compound, symmetry, system, functional, remark, result, lab value
monoclinic WMo₂C₃, "Cm, #8", -, r2SCAN+SOC, -, density of states within about 0.2 eV of the Fermi level 0.183 states/eV per atom, -
rhombohedral H₃SBr, "R3m, #160", under uniaxial strain of +1.5% in the [1-100] direction, PET-OMat-S+D3(BJ) (machine-learned potential), -, volume 15.0 Å³/atom, -
orthorhombic TaWNb₂C₄, "Pmm2, #25", -, DFT-PBEsol, without LO-TO splitting, highest zone-center phonon frequency 713 cm-1, -
Co, Pm-3n, -, DFT-HSE06, -, density of states within about 0.2 eV of the Fermi level 0.368 states/eV per atom; spin polarisation near the Fermi level -43.21 %; largest spin moment on one atom 2.219 μB, "Co (P63/mmc): ordered moment = 1.71 μB (powder, for Co)"
monoclinic ordered Sn₀.₂₅Ge₀.₇₅Se₀.₂₅S₀.₅Te₀.₂₅, "Pm, #6", -, rVV10, -, volume 26.4 Å³/atom, -
hexagonal Nb₄InC₂P, "P-6m2, #187", -, PBEsol+DMFT, -, largest lasting moment of a d shell in the paramagnet 0.089 μB; largest instantaneous moment of a d shell 1.700 μB; mass enhancement of the quasiparticles 1.077, -
A15 V₃Ge, "Pm-3n, #223", under uniaxial strain of -1% in the [001] direction, HSE12s, -, "density of states within about 0.2 eV of the Fermi level 0.793 states/eV per atom; energy relative to the unstrained cell -1.533 meV/atom; uniaxial stress, positive in tension -0.926 GPa", -
orthorhombic V₂Al₃Zn₃, "C222, #21", -, DFT-r2SCAN, doubtful, shear modulus (Hill average) 72.68 GPa; Young's modulus (Hill average) 180.8 GPa; highest zone-centre vibration of the computed cell 356.5 cm⁻¹; Poisson's ratio (Hill average) 0.244; longitudinal speed of sound in a polycrystal 6.273 km/s; transverse speed of sound in a polycrystal 3.650 km/s, -
tetragonal Ba₂HfSe₄, "I4/mmm, #139", under biaxial strain of +0.5% in the (001) plane, DD-RSH-CAM, -, calculated smallest direct gap 1.610 eV, -
rhombohedral PbCdSe₂, "R-3m, #166", -, DFT-HSE06, -, calculated band gap 0.98 eV, -
monoclinic Lu₃GaSiGe₃O₁₄, "C2/m, #12", -, SevenNet-0 (machine-learned potential), -, elastic Debye temperature 537.1 K, -
Zr3In, Pm-3n, -, DFT-r2SCAN, -, density 7.173 g/cm³; mean distance to the nearest neighbour 2.906 Å; lattice constant a 5.645 Å; mean distance from the Zr site to its 14 nearest neighbours 3.280 Å, -
rhombohedral FrTlI₂, "R-3m, #166", -, DFT-PBEsol, -, mean electronic relative permittivity 4.130; long-wavelength refractive index (mean over directions) 2.032; birefringence (extraordinary less ordinary index) -0.089, -
monoclinic lead titanate, "P2₁/m, #11", under biaxial strain of +1.5% in the (100) plane, DFT-HSE06, -, calculated band gap 4.17 eV, -
VPt4, I4/m, -, SevenNet-l3i5 (machine-learned potential), -, bulk modulus 241 GPa, -
Pt, I4/mmm, -, TPSS, -, volume 15.5 Å³/atom, Pt (Fm-3m): volume = 15.08 Å³/atom (diffraction)
cubic Ru₄NiPd₃P₄, "P-43m, #215", -, DFT-HSE06, -, lowest optical phonon at the zone centre (negative if imaginary) 98.88 cm⁻¹, -
CoPt3, C2/m, +3.6% biaxial strain in the (001) plane, PET-OMat-S (machine-learned potential), -, "energy relative to the unstrained cell 32.07 meV/atom; mean in-plane stress, positive in tension 9.159 GPa", -
trigonal Sc₂O₂Se, "P-3m1, #164", -, LC-ωPBE, -, calculated smallest direct gap 7.627 eV, -
tetragonal Hf₄PdCu, "P4/mmm, #123", -, LAK, -, density of states within about 0.2 eV of the Fermi level 0.706 states/eV per atom, -
monoclinic aluminum niobate, "P2/c, #13", -, HISS, -, calculated band gap 5.74 eV, -
SrMg2H6, P-31m, -2.25% biaxial strain in the (11-20) plane, HISS, -, volume 12.6 Å³/atom, -
cubic palladium diantimonide, "Fm-3m, #225", -, WC, -, density of states within about 0.2 eV of the Fermi level 0.323 states/eV per atom; mean Fermi velocity 7.003 10⁵ m/s, -
triclinic MnGa₂S₂Se₂, "P1, #1", -, DFT-r2SCAN, without LO-TO splitting, highest zone-center phonon frequency 342 cm-1, -